Simulation summary

According to r²SCAN+rVV10, K2Ag4Te3 (C2/m) has an incompressibility of 29 GPa.

At the r²SCAN+rVV10 level, triclinic ZrV2S5 (zirconium vanadium sulfide) (P-1) shows a ΔHf of -1.43 eV per atom.

At the r²SCAN+D4 level, trigonal Bi4As2Te3 (P-3m1) shows a ρ of 8.05 g/cm3 and an E_compound − E_competing phases of 28 meV/atom.

According to r²SCAN+rVV10, rhombohedral YbCd7Al4As4S8 (R3m) has an incompressibility of 65 GPa.

According to DFT (r2SCAN), the (11-20) surface plane of rhombohedral BaSiF6 (R-3m) has an ionization potential (IP) of 9.11 eV.

According to r²SCAN+rVV10, triclinic YBiCoS5 (yttrium bismuth cobalt sulfide) (P1) has a ΔHf of -0.90 eV per atom.

According to the learned potential PET-MAD, at its own relaxed structure and not DFT's, monoclinic Bi2O3 (bismuth oxide) (Pc) has a MLIP-relaxed volume of 17.42 Å³ per atom, a MLFF-predicted E_form after MLFF relaxation of -1.208 eV per atom and a MLIP energy above competing phases (MLIP-relaxed structures) of 75 meV/atom. Experiment gives Bi2O3 (P-421c) a volume of 16.88 Å³/atom (diffraction). Experiment gives Bi2O3 (monoclinic, P21/c) a formation enthalpy of -574 kJ/mol (298 K).

According to r²SCAN+rVV10, triclinic HgGeMoBr6 (P-1) has a ΔHf of -0.56 eV per atom.